Simulation summary

formula & symmetry & case & measured & theory & calculated band gap [eV] \\
\hline
GaCrAg$_2$F$_8$ & Cmmm & (010) surface, t$_{film}$ = 11.4 Å & - & HISS & 5.22 \\
In$_2$Lu$_4$C$_3$At$_6$ & C2/m & - & - & HSE06+D3(BJ) & 0.84 \\
ScLiSi$_2$O$_6$ pyroxene & C2/c & (001) surface, t$_{film}$ = 5.0 Å & - & HISS & 5.62 \\
Y$_3$C & Immm & - & - & DFT-LDA & 0.00 \\
TlCuSe & P4/nmm & sheet, 2 layers & TlCuSe (P4/nmm): band gap 0.56 eV (polycrystal, doped, Arrhenius fit of Hall carrier density) & HSE06 hybrid DFT & 0.79 \\
Al$_4$Co$_2$Ru$_3$Nb & P4mm & (110) surface, t$_{film}$ = 8.5 Å & - & r2SCAN meta-GGA & 0.00 \\
CoSi & P21/c & - & - & r2SCAN meta-GGA & 0.00 \\
AsTe$_2$ & P-3m1 & (0001) surface, t$_{film}$ = 10.9 Å & - & HISS & 0.00 \\